First-principles data

At the r²SCAN+rVV10 level, a 2D sheet of alpha-SnO [P4/nmm] (4-layer) shows an electron affinity of 4.0 eV. In the lab, SnO (P4/nmm) shows an electron affinity of 3.8 eV (printed film about 4 nm thick, UPS).
At the DFT-LDA level, a 2D sheet of rhombohedral MoS2 (2-layer) (remark: doubtful) shows an electron affinity of 4.4 eV. As measured, MoS2 (P63/mmc) has an electron affinity of 4 eV.
At the PBEsol+D3 level, a sheet of beta-InSe [P63/mmc] (1 layer) shows an electron affinity of 4.2 eV. Experimentally, InSe (layered, R3m) has an electron affinity of 4.45 eV (few layers).
According to GGA-PBEsol, a (11-20) film of CaAl2Si2 (about 8 Å thick, with Sr for the outermost Ca) has an electron affinity of 3.0 eV.
At the revPBE level, a 2D sheet of hexagonal BN [P-6m2] (number of layers: 1) shows an electron affinity of 1.1 eV. When BN (cubic, F-43m) is measured, the electron affinity is -0.3 eV.
According to GGA-PBEsol, the (1 0 0) face of Y2Si3N4O3 melilite (t_film = 11.5 Å) has an electron affinity of 3.0 eV.
At the PBEsol+D3(BJ) level, the (11-20) face of trigonal GaAlPSb [P3m1] (t_film = 8.2 Å) shows an electron affinity of 3.9 eV.
According to GGA-PBEsol, the (1 0 0) face of monoclinic GeSiO4 [C2/m] (t_film = 8.7 Å) has an electron affinity of 6.1 eV.
According to PBE+D4, a 2D sheet of rhombohedral In2TeSe [R3m] (number of layers: 1) (remark: doubtful) has an electron affinity of 4.1 eV.
At the GGA-PBEsol level, the (0 1 0) face of orthorhombic GeSi7 [Cmm2] (4.7 Å slab, dangling bonds saturated with H) shows an electron affinity of 4.1 eV.
At the HSE06@PBE level, a 2D sheet of rhombohedral Sb2S3 [R-3m] (number of layers: 1) shows an electron affinity of 4.8 eV.
At the DFT-LDA level, the (11-20) face of ilmenite NaSbO3 (t_film = 8.0 Å) shows an electron affinity of 5.3 eV.
At the HSE06@PBE level, a sheet of AlB3N4 shows an electron affinity of 1.3 eV.
According to HSE, the (0 0 1) face of anatase HfO2 [I4_1/amd] (t_film = 10.6 Å) has an electron affinity of 1.8 eV. As measured, HfO2 (phase not stated) has an electron affinity of 2.7 eV.
According to revPBE, the (1 1 0) face of zincblende GaSb [F-43m] (t_film = 6.6 Å) has an electron affinity of 4.2 eV. In experiments on it, the electron affinity is 4.06 eV (single crystal, (110) face, photoelectric threshold minus gap).
According to r²SCAN, a 2D sheet of monoclinic W2S3Se [Cm] (number of layers: 1) (remark: doubtful) has an electron affinity of 3.6 eV.
According to GGA-PBE, the (0001) surface of CO2 [P3121] (4.6 Å film) has an electron affinity of 3.9 eV.
According to GGA-PBEsol, the (11-20) face of rhombohedral GaAlO3 [R3m] (t_film = 7.7 Å) has an electron affinity of 4.6 eV.
According to HSE06@PBE, the (0 1 0) face of monoclinic Mg3ZnCd2Te6 [Cm] (t_film = 20.4 Å) has an electron affinity of 3.6 eV.
At the DFT-LDA level, the (11-20) face of CuPt-ordered Ga2PAs (t_film = 7.8 Å) shows an electron affinity of 4.3 eV.
According to r²SCAN, the (0001) surface of K3P [P63/mmc] (10.1 Å film) has an electron affinity of 1.6 eV.
According to GGA-PBE, a sheet of Sn3S5Se [R3] (2 layers) (remark: doubtful) has an electron affinity of 5.3 eV.
At the GGA-PBEsol level, the (0 1 0) face of orthorhombic Pb3HgSeTe3 [Amm2] (t_film = 18.2 Å) shows an electron affinity of 4.2 eV.
According to DFT-LDA, the (11-20) face of rhombohedral NaSbTe2 [R-3m] (t_film = 4.4 Å) has an electron affinity of 3.4 eV.
According to GGA-PBE, the (0 1 0) face of orthorhombic CaMgF4 [Cmmm] (t_film = 10.7 Å) has an electron affinity of 2.3 eV.
At the GGA-PBE level, the (11-20) surface of Cd5SSe4 [R3m] (8.7 Å film) shows an electron affinity of 4.4 eV.
According to r²SCAN, a 2D sheet of trigonal InGaSeTe [P3m1] (3-layer) (remark: doubtful) has an electron affinity of 4.3 eV.
At the GGA-PBEsol level, the (10-10) face of trigonal PbSi5C6 [P31m] (t_film = 14.4 Å) shows an electron affinity of 4.5 eV.
At the GGA-PBE level, the (1 0 0) face of tetragonal Cd3F2Br4 [I4/mmm] (t_film = 4.1 Å) shows an electron affinity of 5.0 eV.
At the r²SCAN+D4 level, a sheet of Sb4SSeTe4 [Pm] (2 layers) (remark: doubtful) shows an electron affinity of 5.1 eV.
According to PBE+U, the (0 1 0) face of monoclinic Li2FeCoO4 [C2/m] (t_film = 4.2 Å) has an electron affinity of 4.2 eV.
According to GGA-PBEsol, the (1 1 0) face of cubic Ba2YNbO6 [Fm-3m] (t_film = 11.9 Å) has an electron affinity of 2.6 eV.